intermetallic NbFeIr2 (#123)
functional: MACE-MPA-0 (machine-learned potential)
lowest zone-centre optic mode frequency (negative when imaginary): 106.0 cm-1

MgAl2SiO6 (P-3m1)
functional: rev-vdW-DF2
harmonic average of the effective mass of holes over crystal directions: 1.269 m_e
median photon energy of the optical transitions: 11.30 eV

intermetallic Y3In4Al2 (#12)
functional: GGA-PBEsol
E_f: -0.5 eV/atom

lead(II) zirconate (#38), uniaxial strain ∥ [001]: +0.75%
functional: r²SCAN
average volume per atom: 15 Å3/atom
lab value: unstrained PbZrO3 (Amm2): volume 14.36 Å³/atom (diffraction)